Computed values

With PET-OMAD-S (machine-learned potential), we obtain for Zn₂SnSiO₆ in R3 ((0001) biaxial strain, ε∥ = +2.4%, ε⊥ = 0) an energy relative to the unstrained cell of 16.32 meV/atom and a mean in-plane stress, positive in tension of 10.03 GPa.
With r2SCAN meta-GGA, we obtain for Sn₂Mg₃As₂O₂ in I4/mmm a density of states within about 0.2 eV of the Fermi level of 0.031 states/eV per atom.
Calculations on a two-dimensional structure of WReS₄ with DFT (PBE) yield a density of states within about 0.2 eV of the Fermi level of 0.448 states/eV per atom.
Calculations on 8H-silicon carbide (under uniaxial strain of -1.6% in the [11̄00] direction) with DFT (PBE) yield a lattice constant a of 3.061 Å, a lattice constant c of 20.27 Å, a density of 3.208 g/cm³, a mean distance to the nearest neighbour of 1.879 Å, a shortest distance from C to its first shell of neighbours of 1.878 Å and a longest distance from C to its first shell of neighbours of 1.901 Å. Measurements on unstrained SiC (8H, P63mc) find a = 3.078, c = 20.108 Å. Measurements on unstrained SiC (α (6H), P63mc) find a density of 3.2 g/cm³.
Calculations on W₃Mo₃B₂P₂ in Amm2 (biaxially strained by -2% in the (001) plane) with PET-MAD-S 1.6 (machine-learned potential) yield an energy relative to the unstrained cell of 11.66 meV/atom and a mean in-plane stress, positive in tension of -6.980 GPa.
With DFT-LDA, we obtain for B2 AgGd in Pm3̄m a mean Fermi velocity of 3.530 10⁵ m/s and a largest spin moment on one atom of 6.777 μB.
With PET-OMAD-S (machine-learned potential), we obtain for YInN₂ in R3̄m an elastic constant C44 of 71.96 GPa, a Poisson's ratio (Hill average) of 0.284, a longitudinal speed of sound in a polycrystal of 6.216 km/s, a transverse speed of sound in a polycrystal of 3.413 km/s and an elastic Debye temperature of 477.4 K.
Calculations on wurtzite CdTe in P63mc with DFT-LDA yield a lowest optical phonon at the zone centre (negative if imaginary) of 26.96 cm⁻¹.
With HSE06@PBE, we obtain for Ga₅AlN₆ in Cm (biaxially strained by +0.8% in the (010) plane) a computed band gap of 3.2 eV.
With DFT (PBE), we obtain for cubic cesium hexabromostannate a volume of 39 Å³ per atom.
With PW91+U, we obtain for NaFeO₂ (sodium ferrite) in C2/m a largest spin moment on one atom of 4.176 μB. Experiment gives NaFeO2 (β, Pna21) an ordered moment of 4.2 μB (for Fe, 290 K).
With DFT (PBEsol), we obtain for MgHg₃SeTe₃ in P4/mmm a computed band gap of 0.0 eV.
With DFT (PBE), we obtain for Ga2B3N3As2 in Cm a mean distance from the As site to its first shell of neighbours of 2.057 Å.
With DFT (PBE), we obtain for cubic perovskite barium ruthenate a magnetic moment of 0.4 μB per atom. Measurements on BaRuO3 (Pm-3m) find a saturation moment per atom of 0.16 μB (3C cubic perovskite).
Calculations on Sn2SeTe in R-3m with DFT-LDA yield a volume of 28 Å³ per atom.
With PBE+D4, we obtain for Cd₂ZnCl₆ in P3̄m1 a mean electronic relative permittivity of 3.520, a long-wavelength refractive index (mean over directions) of 1.876 and a birefringence (extraordinary less ordinary index) of -0.167.
With HSE06@PBE, we obtain for a two-dimensional structure of CdZn₃O₄ (remark: doubtful) an ionization energy of 6.7 eV.
With DFT (PBEsol), we obtain for Mg2ZnO3 in P-3m1 (+3% biaxial strain in the (0001) plane, other dimensions held) a mean distance to the nearest neighbour of 2.150 Å, a shortest distance from Mg to its first shell of neighbours of 2.141 Å and a longest distance from Mg to its first shell of neighbours of 2.159 Å.
With DFT (PBE), we obtain for a two-dimensional structure of NiSe (nickel selenide) a density of states within about 0.2 eV of the Fermi level of 1.270 states/eV per atom.
Calculations on Zn₃S₂Se in I4̄m2 with DFT (PBEsol) yield a volume of 20 Å³ per atom.
With PBEsol+SOC, we obtain for TeSe in P4/mmm (under uniaxial strain of -1.5% in the [110] direction) a volume of 26 Å³ per atom.
With DFT (PBE), we obtain for Pb₂BiTaO₆ in P4/mmm a density of states within about 0.2 eV of the Fermi level of 0.165 states/eV per atom.
With PET-OMat-S (machine-learned potential), we obtain for RuCoNiSi₆ in I4mm a bulk modulus of 150 GPa.
Calculations on MgCd₂BeTe₄ in Cm with GLLB-SC yield a hole mass (harmonic mean over directions) of 0.320 m_e.